Calculated properties

Formula, Space group, Case, Method, Remark, Result, experiment
magnesium oxide, P63mc, "(11-20) surface plane, 8.1 Å film", HSE06, -, computed E_g (direct) 4.449 eV, bulk MgO (Fm-3m): band gap 7.8 eV (direct)
Nb2CN, Cmc21, -, HSE06, -, N(E) within ~0.2 eV of E_F 0.407 states/eV per atom, -
YbIr, Pm-3m, -, r2SCAN, -, length of lattice vector a 3.355 angstrom; density 16.06 g cm⁻³; mean nearest-neighbor separation 2.906 angstrom; minimum interatomic distance 2.906 angstrom, a = 3.346 Å (diffraction)
RhGaSe3, P21/m, "2D form, 1 layer", sX-LDA, -, computed E_g (direct) 1.527 eV, -
Mo4CoGaSe5S3, Cm, -, r2SCAN, -, maximum local spin moment 1.460 μB, -
Mg2GeSi2O8, C2/m, "(001) surface plane, 22.9 Å film", PBEsol, -, surface energy γ 1.56 J/m^2, -
Chevrel-phase SrMo6Se8, -, "W dopant on a Mo site, 1 in 12", SevenNet-l3i5 (machine-learned potential), -, substitutional energy 0.50 eV, -
Mg3YSc3, P63/m, -, PBEsol, -, c33 94.79 GPa; c44 16.11 GPa; Poisson's ratio from the Hill-averaged bulk and shear moduli 0.355; longitudinal wave speed c_L in a polycrystal 4.776 km s⁻¹; transverse sound velocity v_t of the polycrystalline aggregate 2.262 km s⁻¹; Debye temperature from elastic constants 261.7 K, -
YNi2Al3, P6/mmm, "neutral Y vacancy (18-fold site), 36-atom cell, from the pure elements", optB88-vdW, doubtful: it includes the strain energy of another functional's geometry, ΔE_f 3.84 eV, -
Ca2ScPt7P3, I-4m2, "neutral Sc interstitial, 26-atom cell, from the pure elements", SevenNet-l3i5 (machine-learned potential), -, ΔE_f -0.79 eV, -
MgNi2Cu3, R-3m, "(0001) surface plane, 6.3 Å film", r2SCAN, -, vacuum work function 4.35 eV, -
Ag2Hg4InGaSe8, Pm, -, PET-OMat-S (machine-learned potential), -, formation energy per atom -0.31 eV per atom, -
SrZnO2, P3121, "(10-10) surface, 16.3 Å film", r2SCAN, -, computed E_g 2.48 eV, "SrZnO2 (Pnma): band gap 3.95 eV (nanostructure, optical absorption edge)"
W3Si5C8, Pm, "Sn substituting for C (site 6 of 8), 1 in 16", r2SCAN, "doubtful: the cells may differ in a second way, such as a distortion that only some of them made, so their differences needn't come from the stated change", N(E) within ~0.4 eV of E_F 0.274 states/eV per atom, -
Hf2CoGe2, Cmmm, -, r2SCAN, -, length of lattice vector a 8.815 angstrom; unit-cell edge length b 8.815 angstrom; lattice parameter c 4.187 angstrom, -
RbHgBr3, C2/m, "(001) surface, 5.1 Å film", HSE06, -, surface energy γ 0.04 J/m^2, -
BaMgLaRuO6, I-4, -, sX-LDA, not the ground state, computed largest gap near E_F 2.771 eV; computed ε(lowest unoccupied) − ε(highest occupied) 2.771 eV; maximum local spin moment 2.405 μB, -
VWPd, P4/nmm, -, PET-OMat-S (machine-learned potential), -, c44 37.11 GPa; Poisson's ratio from the Hill-averaged bulk and shear moduli 0.445; longitudinal wave speed c_L in a polycrystal 4.167 km s⁻¹; transverse sound velocity v_t of the polycrystalline aggregate 1.312 km s⁻¹; Debye temperature from elastic constants 180.4 K, -
W2IrRh, I4/mmm, "(100) surface plane, 5.8 Å film", PBEsol, -, computed E_g 0.00 eV, -
Y3Pt2Ni, P21/m, "(100) surface plane, 10.9 Å film", HISS, -, computed E_g 0.00 eV, -
Hf3Ta2C5, C2/m, "neutral C vacancy (site 2 of 3), 30-atom cell, from the pure elements", PET-MAD-S 1.6 (machine-learned potential), -, ΔE_f 1.15 eV, -
ScPoBr, Pmmn, -, PET-MAD-S 1.6+D3(BJ) (machine-learned potential), -, V/N 31.5 A^3/atom, -
Hf6CoPd2, Amm2, "(010) surface plane, 20.6 Å film", r²SCAN+rVV10, -, N(E) within ~0.2 eV of E_F 0.931 states/eV per atom, -
WMoCrC3, Amm2, -, PBEsol, doubtful: it relaxed to a cell whose proportions differ from the given one's by over 8%, V/N 9.6 A^3/atom, -